Simulation summary

We ran DFT-PBEsol on Ge1 O3 Zn1 in C2/m and found that its average nearest-neighbor distance at the 6-coordinate Ge site is 1.918 Å.
We ran optB88-vdW on ordered W₀.₇₅Mo₀.₂₅ in R3̄m ((0001) biaxial strain, ε∥ = +2%, ε⊥ = 0) and found that its calculated energy band gap is 0.00 eV.
When zinc-blende GaN in F4̄3m (under uniaxial strain of +1.6% in the [001] direction) is calculated with DFT-PBE, the energy relative to the unstrained structure is 1.543 meV per atom and the stress along the uniaxial loading direction (positive for tension) is 2.735 GPa.
We ran DFT-PBEsol on O4 Si1 Zr1 in P2₁/m and found that its mean atomic volume is 10.7 Å³/atom. In experiments on O4 Si1 Zr1 (I41/amd), the volume is 10.90 Å³/atom (diffraction).
When sodium cadmium bromide (Na₆CdBr₈) in Fm3̄m is calculated with PET-OMAD-S (machine-learned potential), the mean atomic volume is 27.7 Å³/atom.
When Fe2 O14 P4 Sr1 in P1̄ (FM state) is calculated with PBEsol0, the calculated energy band gap is 4.45 eV.
We ran PBE+D3(BJ) on ordered In₀.₅Ga₀.₅S in P6̄m2 (uniaxial ε_[0001] = -3.6%, ε⊥ = 0) and found that its calculated energy band gap is 0.83 eV.
We ran DFT-PBE on Rb2MoO4 in C2/m (remark: doubtful) and found that its electron band mass is 2.09 m_e.
We ran DFT-HSE06 on BN in F-43m (-1.5% uniaxial strain along [111]) and found that its calculated energy band gap is 5.89 eV. Measurements on unstrained BN (cubic, F-43m) find a band gap of 6.4 eV.
We ran SCAN on an isolated sheet of Hf1 Pt1 Se2 Te2 (remark: doubtful) and found that its CBM depth below vacuum is 4.52 eV.
When an isolated sheet of Hf1 S2 Se2 Ti1 (isotropic in-plane strain of -0.8%) is calculated with HSE03, the calculated minimum direct band gap is 0.625 eV.
We ran DFT-HSE06 on tin bismuth tantalum oxide (Sn₂BiTaO₆) in Pmm2 (at the lattice parameters of Pb₂BiTaO₆) and found that its calculated energy band gap is 2.44 eV.
We ran DFT (LDA) on rock-salt NbC in Fm-3m and found that its mean atomic volume is 11.0 Å³/atom. In experiments on it, the volume is 11.16 Å³/atom (diffraction).
We ran DFT-PBEsol on Sn2HfSiO8 in Cmm2 (on the lattice of Sn2GeSiO8) and found that its average nearest-neighbour interatomic distance is 1.866 Å and its average nearest-neighbor distance at the 6-coordinate Hf site is 2.018 Å.
When Na3AgO in Pm-3m (-2.4% biaxial strain in the (001) plane, other dimensions held) is calculated with DFT-PBEsol, the energy relative to the unstrained structure is 6.232 meV per atom and the mean biaxial stress (tension positive) is -2.091 GPa.
We ran DFT-PBEsol on intermetallic CoNi₂Al₃ in P4/mmm (biaxially strained by +2% in the (001) plane) and found that its unit-cell edge length a is 2.914 Å, its lattice constant c is 16.76 Å, its density ρ is 6.000 g/cc, its average nearest-neighbour interatomic distance is 2.484 Å, its minimum first-shell coordination distance d_min of Al is 2.468 Å and its longest Al bond length in the first coordination shell is 2.914 Å.
We ran rVV10 on Cd2FeClBr5 in P3m1 and found that its magnetic moment per atom is 0.44 μ_B/atom.
We ran HSE06@PBE on orthorhombic-I HfO₂ in Pbca and found that its calculated minimum direct band gap is 5.853 eV. In experiments on HfO2 (monoclinic, P21/c), the smallest direct gap is 5.61 eV (powder, 300 K, diffuse reflectance).
We ran DFT (LDA) on GeSi4C5 in P3m1 and found that its calculated minimum direct band gap is 3.030 eV.
We ran DFT-PBEsol on intermetallic PdAg₂ZnAl₄ in Amm2 (biaxially strained by -0.8% in the (010) plane) and found that its mean atomic volume is 15.7 Å³/atom.
When indium gallium aluminum antimonide (In₂GaAl₂Sb₅) in Cm is calculated with DFT-PBE, the formation enthalpy is -0.14 eV/atom.
We ran PW91 on intermetallic Mn₃Co₂Ni in P3̄m1 and found that its DOS near EF (about ±0.2 eV) is 0.716 states/eV per atom, its spin polarization near the Fermi level is 82.66 % and its largest local spin magnetic moment μ_spin is 3.167 Bohr magnetons.
We ran DFT-PBEsol on tantalum titanium nitride (TaTiN) in P31m and found that its calculated energy band gap is 0.00 eV.
When iron iodide (FeI₂) in P3̄m1 is calculated with r²SCAN+rVV10, the DOS near EF (about ±0.4 eV) is 0.754 states/eV per atom and the largest local spin magnetic moment μ_spin is 3.505 Bohr magnetons. In the lab, it shows an ordered moment of 3.7 μB (for Fe).
When InGaNSb in Pmm2 is calculated with DFT-PBE, the wavenumber of the lowest-lying optical phonon at the Brillouin zone centre (negative if imaginary) is 77.47 cm⁻¹.
When wurtzite Si₀.₅Ge₀.₅ (under uniaxial strain of -1% in the [11̄00] direction) is calculated with DFT-r2SCAN, the wavenumber of the lowest-lying optical phonon at the Brillouin zone centre (negative if imaginary) is 76.77 cm⁻¹.
When lead strontium hafnium oxide (PbSrHf₂O₆) in P4/mmm is calculated with AM05, the mean atomic volume is 13.8 Å³/atom.
We ran SevenNet-0 (machine-learned potential) on As1 Cu6 O8 P1 in P23 and found that its formation enthalpy is -0.88 eV/atom.
When C4 Cr1 Ti6 Zr1 in P6̄m2 is calculated with PET-OMat-S (machine-learned potential), the mean atomic volume is 13.0 Å³/atom.
When HgSiN2 in Pna21 (at 2.5 GPa) is calculated with r²SCAN+rVV10, the calculated minimum direct band gap is 1.312 eV.
We ran MACE-MPA-0 (machine-learned potential) on intermetallic FePtNi₆ in Fm3̄m (biaxially strained by +2% in the (111) plane) and found that its energy relative to the unstrained structure is 11.67 meV per atom and its mean biaxial stress (tension positive) is 7.536 GPa.
We ran SevenNet-l3i5 (machine-learned potential) on C2 Si1 W1 in P3m1 (biaxially strained by -2.4% in the (0001) plane) and found that its mean atomic volume is 11.2 Å³/atom.